ordered Sn$_{0.5}$Ge$_{0.5}$O (#129), neutral tin antisite on the germanium site ($\mathrm{Sn_{Ge}}$), periodic cell with 32 atoms by PBEsol0 -> calculated widest gap near the Fermi level 1.921 eV, calculated gap between filled and empty levels 1.921 eV
Ni$_2$InSb (#31), (100) facet, 5.7 Å thin film by DFT-r2SCAN -> density of states within about 0.2 eV of the Fermi level 0.563 states/eV per atom
WMoN2 (Pmm2), (100) surface, 10.0 Å film by DFT-PBEsol -> calculated band gap 0.00 eV
MnFe$_2$Ni$_3$ (#47) by PET-OMat-S (machine-learned potential) -> bulk modulus 97 GPa
Nb2W3S5Se5 (Cm), sheet, 1 layer by DFT-r2SCAN (remark: doubtful: it includes the strain energy of another functional's geometry) -> cleavage energy 0.00 J/m2
TaNb$_2$Si$_6$ (#21) by r2SCAN+rVV10 (remark: doubtful: it includes the strain energy of another functional's geometry) -> energy of mixing from TaSi2 and NbSi2 in the P6222 structure -1.200 meV/atom
tetragonal strontium stannate by DFT (LDA) -> energy of formation -2.70 eV/atom
ZrNCl (R-3m), sheet, 3 layers by DFT (LDA) -> calculated band gap 1.75 eV; vs experiment: bulk ZrNCl (R-3m): band gap 3.0 eV
ordered AuBr$_{0.5}$Cl$_{0.5}$ (#119) by PET-MAD-S 1.6+D3(BJ) (machine-learned potential) -> bulk modulus 20 GPa
C49 hafnium disilicide (#63), (001) facet, 5.5 Å thin film by DFT-PBEsol -> density of states within about 0.2 eV of the Fermi level 0.444 states/eV per atom
Zr3CN2 (P-3m1), (10-10) surface, 5.6 Å film by DFT-PBEsol -> work function 3.57 eV
ordered Sn$_{0.5}$Ge$_{0.5}$ (#156), (11-20) facet, slab thickness 8.6 Å, H-passivated by DFT-PBEsol -> surface energy relative to the bulk and H2 molecules 0.317 J/m²